Compound; Space group; System; Theory; Remark; Result; lab value
YAl3N4; Pmc2_1, orthorhombic; -; r²SCAN; -; average volume per atom 12.0 Å3/atom; -
Tl3Si26; P3m1, trigonal; -; r2SCAN+rVV10; -; average volume per atom 21.2 Å3/atom; -
Ba3Ni6V2O8(AsO4)4; P1, triclinic; -; r2SCAN+U; -; enthalpy of formation -2.00 eV atom⁻¹; -
BaTbMgFeO5; P4mm, tetragonal; -; HSE06; -; average volume per atom 12.8 Å3/atom; -
ZnRh4O8; F-43m; no spin; HSE06; -; average volume per atom 11.9 Å3/atom; -
AcAl4; I4/mmm, tetragonal; elements: metals; PBEsol; -; E_form of the lowest-energy stoichiometric antisite pair 3.07 eV; -
FeNi3; P4/mmm, tetragonal; -; r²SCAN; -; "calculated density 8.88 g/cm³; energy relative to the most stable decomposition products 86 meV/atom; cohesive energy 4.70 eV atom⁻¹; D(EF) 1.15 per eV per atom"; -
Mn4Sb2O9; P3c1, trigonal; -; r2SCAN+U; -; compression modulus 159 GPa; -
Mg4Rh7As6; Im-3m, cubic; (211) facet; r²SCAN; -; surface energy 1.23 J/m2; -
CsNa2SrPd6B2; P6/mmm, hexagonal; -; r²SCAN; -; average volume per atom 19.1 Å3/atom; -
Cu3ZnAl2; P-3m1, trigonal; -; r²SCAN; -; net magnetization 0.00 μB per atom; -
FeAl2SiN4; Pmn2_1, orthorhombic; -; r²SCAN; -; "G-modulus 110 GPa; Young's modulus 282 GPa"; -
Cu2TeBr; R3m, rhombohedral; -; rev-vdW-DF2; -; average volume per atom 24.2 Å3/atom; -
FeW18S35; P3m1, trigonal; -; r2SCAN+rVV10; -; "calculated density 7.71 g/cm³; energy relative to the most stable decomposition products 51 meV/atom; cohesive energy 5.72 eV atom⁻¹"; -
ordered Fe3Sn0.5Ge0.5; P-6m2, hexagonal; -; r²SCAN; -; average volume per atom 13.2 Å3/atom; -
zinc tin phosphide; P-4m2, tetragonal; neutral point defect V_Zn; r²SCAN; -; ΔM_tot per vacancy 0.00 μ_B; -
Mg2ThS4; Pnma, orthorhombic; (001) facet; r²SCAN; -; surface energy 0.58 J/m2; -
Ga4Al2SbAs5; P3m1; -; r2SCAN+rVV10; -; average volume per atom 23.5 Å3/atom; -
WRh3; P6_3/mmc, hexagonal; (10-10) facet; r²SCAN; -; surface energy 2.60 J/m2; -
Li2CuGa4; P4/mmm, tetragonal; (111) facet; r²SCAN; -; electron work function 3.69 eV; -
Ti2NbWC4; I-4m2, tetragonal; -; r²SCAN; -; compression modulus 311 GPa; -
CsPt3S4; P6/mmm; -; PBEsol; -; average volume per atom 26.4 Å3/atom; -
Ti12In5C8; P-6m2; (0001) surface; RPBE; on (0001), next to In; "RPBE energy barrier for dissociative chemisorption of H2O(g) 1.36 eV; RPBE transition-state energy for H2O dissociation 1.36 eV; RPBE dissociative adsorption energy of H2O (adjacent fragments) 0.74 eV"; -
SrNd2Ga2O7; Cmcm; -; r²SCAN; -; enthalpy of formation -2.95 eV atom⁻¹; -
Cs3Y2I9; R-3c; -; an estimate of Ce³⁺'s light (PBEsol ΔSCF and a learned potential's force constants, scaled to measurement); -; estimated Ce³⁺ 5d→4f emission energy 2.98 eV; -
MnZn2P2; P-3m1, trigonal; point defect H_i; r²SCAN; may include the filling of a band; binding energy of a single interstitial H atom -1.16 eV; -
K2CuCrF6; Fm-3m; -; HSE06; -; "computed smallest direct gap 3.25 eV; calculated density 3.61 g/cm³; energy relative to the most stable decomposition products 50 meV/atom"; -
CoHPO3·H2O; Pc; -; r2SCAN+U+rVV10; -; average volume per atom 10.8 Å3/atom; CoPH3O4 (Pca21): volume 10.02 Å³/atom (diffraction)
LiMgAl; Fddd, orthorhombic; -; r²SCAN; -; enthalpy of formation -0.01 eV atom⁻¹; -
YCuOBr2; P4/nmm; -; r²SCAN; -; net magnetization 0.00 μB per atom; -
příbramite (copper antimony diselenide); -; -; r2SCAN+rVV10; -; average volume per atom 23.6 Å3/atom; -
NaAc2SbO6; P2_1/c, monoclinic; -; r²SCAN; -; average volume per atom 14.5 Å3/atom; -